A15 Cr3Ir by PBEsol -> lattice constant a 4.592 Å [experiment: a = 4.668 Å (A15)]
rhombohedral bismuth triselenide by revPBE+D3 -> lattice constant a 4.120 Å, lattice constant c 28.137 Å [experiment: a = 4.15, c = 28.55 Å (X-ray diffraction)]
A15 Nb3Al in Pm-3n by revTPSS -> lattice constant a 5.158 Å [experiment: a = 5.187 Å (experimental column of Table I)]
Ba3V4O13 in No. 15 by r2SCAN+D3 -> lattice constant a 15.958 Å, lattice constant b 8.842 Å, lattice constant c 10.167 Å, cell angle β 112.48 degrees [experiment: a = 16.107, b = 8.949, c = 10.171 Å (powder XRD, on the paper's own axes)]
α-NiS in P63/mmc by rVV10 -> lattice constant a 3.501 Å, lattice constant c 5.295 Å [experiment: a = 9.616 Å (hexagonal)]
rock-salt barium monoxide by RPBE -> lattice constant a 5.641 Å [experiment: a = 5.52 Å (sodium chloride structure, 298 K)]
FeB-type YNi in Pnma by PBE -> lattice constant a 7.177 Å, lattice constant b 4.135 Å, lattice constant c 5.491 Å [experiment: a = 7.12 Å (single crystal, single-crystal rotation and Weissenberg X-ray photographs, on the paper's own axes)]
erbium ferrite orthoferrite by PBE -> lattice constant a 5.629 Å, lattice constant b 7.614 Å, lattice constant c 5.239 Å [experiment: a = 5.582, b = 7.591, c = 5.263 Å (diffraction, on the paper's own axes)]
theta-Fe4Al13 in No. 12 by optB88-vdW -> lattice constant a 15.393 Å, lattice constant b 8.032 Å, lattice constant c 12.431 Å, cell angle β 107.71 degrees [experiment: a = 15.495, b = 8.084, c = 12.491 Å (monoclinic, powder XRD, on the paper's own axes)]
Ag8SnSe6 in Pmn21 by SCAN (remark: it relaxed far from the starting structure) -> lattice constant a 8.027 Å, lattice constant b 7.805 Å, lattice constant c 11.022 Å [experiment: a = 11.07 Å (β', 298 K, on the paper's own axes)]
RbCuZrS3 in No. 63 by rVV10 -> lattice constant a 3.797 Å, lattice constant b 14.540 Å, lattice constant c 9.893 Å [experiment: a = 3.76 Å (single crystal, 293 K, single-crystal X-ray diffraction, on the paper's own axes)]
iron(II) pyroborate (Fe2B2O5) in No. 2 by PBE0 -> lattice constant a 3.279 Å, lattice constant b 6.126 Å, lattice constant c 9.368 Å, cell angle α 104.31 degrees, cell angle β 91.07 degrees, cell angle γ 91.56 degrees [experiment: a = 3.231, b = 6.157, c = 9.355 Å (single crystal, single-crystal diffraction, on the paper's own axes)]
orthoferrite samarium ferrite by vdW-DF2 -> lattice constant a 5.813 Å, lattice constant b 7.854 Å, lattice constant c 5.494 Å [experiment: a = 5.592, b = 7.706, c = 5.398 Å (diffraction, on the paper's own axes)]
2D layered perovskite caesium antimony iodide by rVV10 -> lattice constant a 8.427 Å, lattice constant c 10.450 Å [experiment: a = 8.407, c = 10.399 Å (layered polymorph, 300 K, powder XRD)]
rock-salt ZrC in Fm-3m by revPBE -> lattice constant a 4.726 Å [experiment: a = 4.695 Å (NaCl (B1) type)]
TaPt3 in No. 11 by HSE06+D3 -> lattice constant a 4.825 Å, lattice constant b 5.478 Å, lattice constant c 9.181 Å, cell angle β 100.72 degrees
spinel cadmium iron oxide by HSEsol -> lattice constant a 8.635 Å [experiment: a = 8.69 Å (cF56)]
Ba4Ge3S9Cl2 in No. 173 by HSE06 -> lattice constant a 9.936 Å, lattice constant c 12.184 Å [experiment: a = 9.82, c = 12.054 Å (hexagonal)]
argyrodite (Ag8GeS6) by RPBE (remark: it relaxed far from the starting structure) -> lattice constant a 15.526 Å, lattice constant b 7.834 Å, lattice constant c 11.022 Å [experiment: a = 15.149, b = 7.476, c = 10.589 Å (diffraction, on the paper's own axes)]
Pd2ZrGa in No. 225 by PBE+D3 -> lattice constant a 6.379 Å [experiment: a = 6.375 Å (polycrystal, powder XRD)]
B2 YAu in No. 221 by revPBE+D3 -> lattice constant a 3.543 Å [experiment: a = 3.559 Å (diffraction)]
spinel silver(I) molybdate by rev-vdW-DF2 -> lattice constant a 9.322 Å [experiment: a = 9.26 Å (spinel)]
omega-tungsten diboride by AM05 -> lattice constant a 2.998 Å, lattice constant c 13.902 Å [experiment: a = 2.985, c = 13.878 Å (W2B5 type, arc-melted, X-ray powder diffraction)]
diiron arsenide (Fe2As) in No. 129 by BEEF-vdW -> lattice constant a 3.785 Å, lattice constant c 5.745 Å [experiment: a = 3.634, c = 5.985 Å (Cu2Sb type)]
C15 HfCo2 by r2SCANh -> lattice constant a 6.924 Å [experiment: a = 6.896 Å (C15, 298 K)]
Ba2GdInSe5 in No. 36 by HSEsol -> lattice constant a 4.255 Å, lattice constant b 18.739 Å, lattice constant c 13.233 Å [experiment: a = 4.269, b = 18.79, c = 13.269 Å (153 K, diffraction, on the paper's own axes)]
dirubidium carbonate (Rb2CO3) in No. 14 by RPBE (remark: it relaxed far from the starting structure) -> lattice constant a 6.125 Å, lattice constant b 10.395 Å, lattice constant c 7.996 Å, cell angle β 92.20 degrees
sodium chlorate (NaClO3) in No. 198 by r2SCAN+D4 -> lattice constant a 6.503 Å [experiment: a = 6.58 Å (G0_1 (NaClO3 type), diffraction)]
cesium manganese tribromide (CsMnBr3) in No. 194 by revPBE+D3 (remark: D3 may have made this false) -> lattice constant a 7.696 Å, lattice constant c 6.423 Å [experiment: a = 7.618, c = 6.519 Å (powder X-ray diffraction)]
YMnO3 in P63cm by SCAN -> lattice constant a 6.101 Å, lattice constant c 11.428 Å [experiment: a = 6.154, c = 11.453 Å (200 K, diffraction)]
IrGe in No. 62 by PBE0 -> lattice constant a 5.618 Å, lattice constant b 3.436 Å, lattice constant c 6.365 Å [experiment: a = 5.611, b = 3.49, c = 6.281 Å (diffraction, on the paper's own axes)]
ilmenite ferrous titanate by vdW-DF-cx -> lattice constant a 5.037 Å, lattice constant c 13.888 Å [experiment: a = 5.087, c = 14.085 Å (ilmenite, synthetic, X-ray diffraction)]